compound, symmetry, system, functional, remark, mean atomic volume [Å³/atom], observed
NiPtAg6Cu8, Pm, +2.4% biaxial strain parallel to (010), PET-OMAD-S (machine-learned potential), -, 14.0, -
GaAlPAs, P3m1, +1% biaxial strain parallel to (0001), GFN1-xTB (tight binding), -, 22.8, -
t-ZrO2, -, -1.5% biaxial strain parallel to (001), SevenNet-l3i5 (machine-learned potential), -, 11.5, unstrained ZrO2 (P42/nmc): volume = 11.16 Å³/atom (diffraction)
Hf5CuSn3, P63/mcm, -1% biaxial strain in the (0001) plane, r2SCAN meta-GGA, -, 20.1, -
MnZnTe2, R3m, -, SevenNet-0 (machine-learned potential), not the ground state, 30.9, -
CuAu-ordered Ga2PAs, P-4m2, -, DFT (PBEsol), -, 21.3, -
BaSrCuO3, Imm2, +1% biaxial strain parallel to (001), DFT (PBE), -, 16.6, -
NbSbF, R3m, -, PBE+D3(BJ), -, 18.8, -